DFT results

We ran PBE on SnS [P4<sub>2</sub>/mmc, No. 131] (at the lattice parameters of PtS) and found that its density of states within about 0.2 eV of the Fermi level is 0.524 states/eV per atom.
We ran PBEsol on Li<sub>3</sub>Ca [Pm-3m, No. 221] and found that its formation energy is 0.06 eV per atom.
When B2 HfRu [Pm-3m] is calculated with r2SCAN, the density of states within about 0.2 eV of the Fermi level is 0.185 states/eV per atom and the mean Fermi velocity is 7.795 10⁵ m/s.
When LaB<sub>6</sub> [Pm-3m, No. 221] ([001] axis strained by +3%, remaining dimensions unchanged) is calculated with SevenNet-0 (machine-learned potential), the energy relative to the unstrained cell is 8.783 meV/atom and the uniaxial stress, positive in tension is 8.996 GPa.
Measurements on AlAs (F-43m) find an electron mass of 0.71 m_e (density-of-states, X minimum). We ran r2SCAN on zinc-blende AlAs and found that its mean electron effective mass is 0.31 electron masses.
In experiments on unstrained Os (P63/mmc), the electron–phonon coupling constant is 0.39 (by McMillan's formula). We ran PBEsol on Os [P6<sub>3</sub>/mmc, No. 194] (sheared by +2.25% between the [0001] and [1-100] axes) and found that its electron-phonon coupling constant λ is 0.416 and its electrons' mean free path at 300 K is 8.547 nm.
As measured, GaAl2N3 (alloy, P63mc) has a band gap of 4.87 eV (film, optical transmittance and reflectance). We ran PBE0@PBE on GaAl<sub>2</sub>N<sub>3</sub> [I4/mmm, No. 139] ((100) biaxial strain, ε = -2.25%) and found that its calculated band gap is 4.91 eV.
When L21 ScAu<sub>2</sub>Al is calculated with PET-OMAD-S (machine-learned potential), the longitudinal speed of sound in a polycrystal is 3.687 km/s, the transverse speed of sound in a polycrystal is 1.515 km/s and the elastic Debye temperature is 197.8 K.